Simulation summary

| Compound | Space group | Case | Functional | Remark | ΔH_f [eV per atom] | measured |
|---|---|---|---|---|---|---|
| TbAl4 | Imma | - | DFT (r2SCAN) | - | -0.37 | - |
| ScGaO3 | P63/mmc, no. 194 | - | DFT-PBEsol | - | -2.80 | - |
| Co8GeSi7 | R3, no. 146 | - | PET-OMat-S (machine-learned potential) | - | -0.55 | - |
| Al6P4SbAs | Cm, no. 8 | - | PET-MAD-S 1.6 (machine-learned potential) | - | -0.60 | - |
| NiRu3Si8 | Pm-3m, no. 221 | - | DFT (r2SCAN) | doubtful: it includes the strain energy of another functional's geometry | -0.30 | - |
| Ti3VC2N2 | R3m, no. 160 | - | DFT-PBEsol | - | -1.31 | - |
| Cs4Sb3As3 | Cm, no. 8 | - | DFT-PBE | - | -0.42 | - |
| ZrPtSi2 | Pmn21 | - | DFT-PBEsol | doubtful: it includes the strain energy of another functional's geometry | -0.79 | - |
| bismuth tellurium iodide | P3m1, no. 156 | - | DFT (LDA) | - | -0.52 | formation enthalpy -82.58 kJ/mol (298 K, EMF data of Aliev and Babanly 2008) |
| Sn2Si3Ge5 | Imm2, no. 44 | - | DFT (r2SCAN) | doubtful: it includes the strain energy of another functional's geometry | 0.07 | - |
| Ti2SiGeN4O2 | P1, no. 1 | - | DFT-PBEsol | - | -1.52 | - |
| Co2Ni2As3P | Pmm2, no. 25 | - | DFT (LDA) | - | -0.35 | - |
| D1a WNi4 | - | - | PET-OMat-S (machine-learned potential) | - | -0.11 | - |
| Sc3InAlN5 | I4mm, no. 107 | - | DFT-PBEsol | - | -1.40 | - |
| PtPd3Ge2Si2 | Pm, no. 6 | - | DFT (LDA) | doubtful: it includes the strain energy of another functional's geometry | -0.56 | - |
| KAlTe2 | I4/mcm, no. 140 | - | DFT-PBEsol | - | -0.76 | - |
| C14 ZrMn2 | - | - | DFT-PBEsol | - | -0.23 | formation enthalpy -74.1 kJ/mol (powder, high-temperature direct synthesis calorimetry) |
| yttrium monoaluminate | R-3c, no. 167 | - | DFT-PBEsol | - | -3.39 | YAlO3 (perovskite, Pnma): formation enthalpy -1813.4 kJ/mol (298 K) |
| BiSbSeTe2 | C2/m, no. 12 | 2D sheet, 1 layer thick | PBE+D3(BJ) | - | -0.16 | - |
| TaNb2N3 | Amm2, no. 38 | - | DFT-PBEsol | - | -1.37 | - |
| Ti3Cr2N5 | C2/m, no. 12 | - | optB86b-vdW | doubtful: it includes the strain energy of another functional's geometry | -1.43 | - |
| MoRuCoPtSi8 | P2/m | - | DFT (r2SCAN) | doubtful: it includes the strain energy of another functional's geometry | -0.22 | - |
| RuCuBC | Amm2, no. 38 | - | MACE-MPA-0 (machine-learned potential) | - | 0.40 | - |
| CrPt3Se8 | P2/m | sheet, 1 layer | DFT (LDA) | doubtful: it includes the strain energy of another functional's geometry | -0.26 | - |
| TiAl2GaO6 | R3 | - | DFT-PBEsol | - | -2.69 | - |
| diantimony trisulfide | C2/m, no. 12 | 2D sheet, 1 layer thick | PET-MAD-S 1.6+D3(BJ) (machine-learned potential) | - | -0.31 | - |
| SnSiC2 | I-42d, no. 122 | - | PET-OMat-S (machine-learned potential) | - | 0.28 | - |
| Y2FeCo3B4 | C222 | - | DFT-PBEsol | - | -0.60 | - |
| clinoenstatite-type magnesium metagermanate | - | - | PBE+D3(BJ) | doubtful: it includes the strain energy of another functional's geometry | -2.12 | MgGeO3 (phase not stated): formation enthalpy -1208.3 kJ/mol (298 K) |
| rutile magnesium difluoride | - | - | DFT (r2SCAN) | doubtful: it includes the strain energy of another functional's geometry | -3.88 | formation enthalpy -1113 kJ/mol, or -3.845 eV/atom (298 K) |
| HfSnO4 | P21/m | - | DFT-PBE | - | -2.44 | - |
| CoWP | Pnma, no. 62 | - | DFT-PBEsol | doubtful: it includes the strain energy of another functional's geometry | -0.54 | - |